Compound; Space group; System; observed; Method; Remark; Result
Os2Hf; P63/mmc; -; a = 5.184, c = 8.468 Å (C14); GGA-PBE; -; "lattice constant a 5.209 Å; lattice constant c 8.571 Å; density 18.44 g/cm³; mean distance to the nearest neighbour 2.710 Å; shortest distance between two atoms 2.509 Å"
WSeTe; P-6m2; -; -; HSE; -; "calculated widest gap near the Fermi level 0.832 eV; calculated gap between filled and empty levels 0.832 eV"
orthorhombic germanium selenide; -; neutral selenium monovacancy, 32-atom cell; -; rev-vdW-DF2; -; "mean outward shift of the defect site's first shell of neighbours -0.440 Å; largest shift of a host atom 0.486 Å"
palladium monosilicide; P213; (001)-oriented surface, 9.8 Å film; -; GGA-PBE; -; density of states within about 0.2 eV of the Fermi level 0.388 states/eV per atom
ordered Na0.5Li0.5VO3; C2/c; -; volume 13.27 Å³/atom (diffraction); GGA-PBE; -; volume 14 Å³ per atom
ordered Cd0.5Zn0.5Te; P3m1; -; -; GGA-PBEsol; -; "calculated widest gap near the Fermi level 0.733 eV; calculated gap between filled and empty levels 0.733 eV"
HgS; P63mc; (10-10) surface, 10.8 Å film; -; GGA-PBE; -; electron affinity 4.9 eV
vacancy-ordered double perovskite WRb2Cl6; Fm-3m; (111)-oriented surface, 22.7 Å film; -; GGA-PBEsol; -; "mean distance to the nearest neighbour 2.603 Å; distance between the film's outermost nuclei 19.83 Å; shortest distance between two atoms 2.360 Å"
aluminum tantalate; Pbcn; (010)-oriented surface, 16.9 Å film; -; GGA-PBE; -; ionization potential 7.0 eV
SnZrS2Se2; -; neutral sulfur antisite on the selenium site in a sheet, 36-atom cell; -; GGA-PBE; -; "height between the outermost atoms 3.294 Å; mean outward shift of the defect site's first shell of neighbours -0.030 Å; largest shift of a host atom 0.181 Å"
MoW2N3; Pmn21; -; -; PET-MAD-S 1.6 (machine-learned potential); -; bulk modulus 321 GPa
ordered Ba0.5Sr0.5ZnOS; Amm2; -; -; GGA-PBEsol; -; "hole mass (harmonic mean over directions) 0.642 m_e; shear modulus (Hill average) 39.78 GPa; Young's modulus (Hill average) 100.4 GPa; highest zone-centre vibration of the computed cell 613.4 cm⁻¹; energy of mixing from SrZnOS and BaZnOS in the Cmcm structure 4.722 meV/atom"
germanium nitride; I-43d; sulfur at the nitrogen position, 1 in 16; -; GGA-PBEsol; -; substitution energy 2.5 eV
FePt3; P4/mmm; neutral platinum monovacancy (site 2 of 2), 32-atom cell; -; GGA-PBE; -; "density of states within about 0.4 eV of the Fermi level 0.973 states/eV per atom; net spin moment of the cell 0.017 μB; largest spin moment on one atom 3.348 μB"
demicheleite-(I) (bismuth sulfoiodide); -; (010)-oriented surface, 8.3 Å film; BiSI (Pnma): ionisation energy 6.1 eV (approximate, BiOI contamination on sample surface); LAK; -; ionization potential 6.3 eV
Y5Gd; Amm2; (010)-oriented surface, 3.6 Å film; -; r²SCAN; -; "density of states within about 0.2 eV of the Fermi level 1.177 states/eV per atom; spin polarisation near the Fermi level -8.68 %; largest spin moment on one atom 7.688 μB"
ordered Hf0.5Ti0.5SeTe; Pm; antimony at the tellurium position (next to 1 Hf and 2 Ti), 1 in 8; -; rev-vdW-DF2; -; density of states within about 0.4 eV of the Fermi level 0.413 states/eV per atom
GaBO2S; Ima2; (010) surface, 9.0 Å film; -; HSE06@PBE; -; calculated band gap 2.2 eV
InBiSb4Te9; Cm; -; -; PET-MAD-S 1.6+D3(BJ) (machine-learned potential); -; volume 33 Å³ per atom
NbAl3Hf2C6; C2; -; -; optB88-vdW; doubtful: it includes the strain energy of another functional's geometry; energy of mixing from Hf5NbC6 and Al5NbC6 in the C2/m structure 108.4 meV/atom
TaPb2AlO6; Pmm2; neutral oxygen monovacancy (site 2 of 5), 40-atom cell, from the pure elements; -; LAK; doubtful: it includes the strain energy of another functional's geometry; defect formation energy 5.8 eV
ordered Ge0.75Si0.25O2; Cmmm; antimony at the silicon position, 1 in 4; -; PET-OMat-S (machine-learned potential); -; substitution energy 4.3 eV
TiSi3O8; P3m1; -; -; SevenNet-l3i5 (machine-learned potential); -; energy of formation -2.8 eV per atom
Ni3Fe2; C2/m; -; -; GGA-PBEsol; -; "density of states within about 0.2 eV of the Fermi level 0.927 states/eV per atom; spin polarisation near the Fermi level -63.83 %; largest spin moment on one atom 2.574 μB"
Mn2AsPS6; -; atomically thin sheet; -; r²SCAN; doubtful; work function 4.8 eV
Be2Na2O3; P21/c; -; -; HSE06@PBE; -; calculated band gap 6.2 eV
Bi3SbTe6; Cm; atomically thin sheet, 1 layer; -; PBE+D3(BJ); -; cleavage energy 0.4 J/m²
magnesium telluride; Fm-3m; (001)-oriented surface, 17.9 Å film; -; DFT-LDA; doubtful: it includes the strain energy of another functional's geometry; surface energy 0.4 J/m²
ordered In0.5Al0.5P; P-4m2; silicon at the aluminum position, 1 in 8; -; GGA-PBE; -; "lattice constant a 4.032 Å; lattice constant c 5.751 Å; mean distance from the doped site to its 4 nearest neighbours 2.329 Å; change in volume per atom -0.201 %"
ordered Ge0.1Si0.9; Cm; boron at the silicon position (site 3 of 9), 1 in 27; -; GGA-PBEsol; doubtful; substitution energy 0.7 eV
In3NbN4; Pm-3m; -; -; GGA-PBEsol; -; "density 8.363 g/cm³; mean distance to the nearest neighbour 2.305 Å; lattice constant a 4.610 Å; mean distance from In to its 6 nearest neighbours 2.305 Å; mean distance from Nb to its 6 nearest neighbours 2.305 Å"
Mg2BaN2; -; (110)-oriented film, about 11 Å thick (on the ordered crystal's own axes), with Ca for the outermost Ba; -; r²SCAN; -; electron affinity 3.2 eV